{"formula": "GaSc4N5", "sg": "#166", "xc": "PBEsol", "remark": "doubtful: the gap is so narrow that the bands may be inverted", "mean electron effective mass [electron masses]": 0.29}
{"formula": "SnSi3O8", "sg": "#42", "xc": "r2SCAN", "mean electron effective mass [electron masses]": 0.86}
{"formula": "NbTaLi2O6", "sg": "#83", "case": "under 10 GPa", "xc": "PBEsol", "mean electron effective mass [electron masses]": 0.45}
{"formula": "Mg2Cd4S3Se3", "sg": "#156", "xc": "PBEsol", "mean electron effective mass [electron masses]": 0.13}
{"formula": "GaAl4InN6", "sg": "#156", "case": "biaxial ε_∥ = +2%, (10-10) plane", "xc": "LDA", "mean electron effective mass [electron masses]": 0.31}
{"formula": "SnMgS2", "sg": "#129", "case": "under 2 GPa", "xc": "LDA", "mean electron effective mass [electron masses]": 0.74}
{"formula": "Li2RhScO4", "sg": "P-3m1", "xc": "PBEsol", "mean electron effective mass [electron masses]": 1.01}
{"formula": "BaSrHf2O6", "sg": "P4/mmm", "xc": "MS2", "mean electron effective mass [electron masses]": 0.47}
{"formula": "Zr2HfGeO8", "sg": "#38", "xc": "r2SCAN", "mean electron effective mass [electron masses]": 0.64}
{"formula": "SrKCO3F", "sg": "#187", "xc": "PBE", "mean electron effective mass [electron masses]": 0.61}
{"formula": "silicon", "sg": "#12", "case": "+3.6% uniaxial strain parallel to [100]", "xc": "optB88-vdW", "mean electron effective mass [electron masses]": 0.27, "experiment": "unstrained Si (Fd-3m): electron mass 0.26 mₑ (a conductivity mass)"}
{"formula": "TiSnPb2O6", "sg": "#25", "xc": "r2SCAN", "mean electron effective mass [electron masses]": 0.60}
{"formula": "AlGa3Sc4N8", "sg": "#81", "xc": "PBE", "mean electron effective mass [electron masses]": 0.77}
{"formula": "Zn4HgSe4Te", "sg": "#44", "case": "biaxial ε_∥ = -2.4%, (001) plane", "xc": "PBE", "mean electron effective mass [electron masses]": 0.05}
{"formula": "AlB5N6", "sg": "#155", "case": "-0.8% uniaxial strain parallel to [11-20]", "xc": "PBE+D3(BJ)", "remark": "doubtful", "mean electron effective mass [electron masses]": 1.02}
{"formula": "WMoO6", "sg": "Pm", "case": "-3% biaxial strain in the (001) plane", "xc": "rVV10", "remark": "doubtful", "mean electron effective mass [electron masses]": 0.57}
{"formula": "Ga3B2N5", "sg": "#119", "xc": "TPSS", "mean electron effective mass [electron masses]": 0.31}
{"formula": "Sc3InN4", "sg": "Pm-3m", "case": "-0.8% biaxial strain in the (001) plane", "xc": "WC", "remark": "doubtful: the result may have an error that comes from the set-up or the analysis", "mean electron effective mass [electron masses]": 0.28}
{"formula": "gallium(II) sulfide", "case": "2D sheet, constrained to the GaSe lattice", "xc": "rev-vdW-DF2", "mean electron effective mass [electron masses]": 0.18}
{"formula": "Ge5SiN8", "sg": "I-4", "case": "-2.4% biaxial strain in the (001) plane", "xc": "PBEsol", "mean electron effective mass [electron masses]": 0.26}
{"formula": "TaPb2LaO6", "sg": "#148", "xc": "PBEsol", "mean electron effective mass [electron masses]": 0.45}
{"formula": "β-silicon nitride", "sg": "#176", "case": "+2.4% uniaxial strain parallel to [1-100]", "xc": "PBEsol", "remark": "doubtful", "mean electron effective mass [electron masses]": 0.50, "experiment": "Si3N4 (amorphous): electron mass 0.5 m_e (film, approximate value)"}
{"formula": "CdMgGe2P4", "sg": "#82", "case": "biaxial ε_∥ = -1.2%, (001) plane", "xc": "revTPSS", "mean electron effective mass [electron masses]": 0.36}
{"formula": "Ba2H3NO6", "sg": "P-62m", "xc": "PBE+D4", "mean electron effective mass [electron masses]": 3.89}